DFT results

PBE+D3 run on lithium bismuth fluoride (LiBiF4) in R-3m, no. 166 finished: elastic constant C33 = 45.26 GPa, elastic constant C44 = 28.52 GPa, Poisson's ratio (Hill average) = 0.344, longitudinal speed of sound in a polycrystal = 3.588 km/s, transverse speed of sound in a polycrystal = 1.749 km/s, elastic Debye temperature = 242.3 K
PBE run on Pt2SbAs in P-6m2, -2% biaxial strain in the (0001) plane (remark: doubtful) finished: mean Fermi velocity = 6.233 10⁵ m/s
PET-OMAD-S (machine-learned potential) run on Si3As4 in P63/m, no. 176 finished: volume = 24.5 Å³ per atom
PBE run on SnSiO4 in P2, no. 3, -1% (001) biaxial strain finished: longest distance from Si to its first shell of neighbours = 1.653 Å, strain normal to the (001) plane = 0.552 %
LDA run on tin lead sulfide (SnPbS4) in I-4, no. 82 finished: hole mass (harmonic mean over directions) = 0.254 m_e
EAM (force field) run on hexagonal close-packed Ru, -1% (0001) biaxial strain finished: energy relative to the unstrained cell = 6.241 meV/atom, mean in-plane stress, positive in tension = -7.768 GPa
MACE-MPA-0 (machine-learned potential) run on rutile VO2, +1.2% (001) biaxial strain finished: volume = 10.5 Å³ per atom; vs experimental value: unstrained VO2 (P42/mnm): volume = 9.77 Å³/atom (diffraction)
r2SCAN run on MgZn4O5 in R3m, -0.5% biaxial strain in the (0001) plane finished: electron effective mass = 0.23 electron masses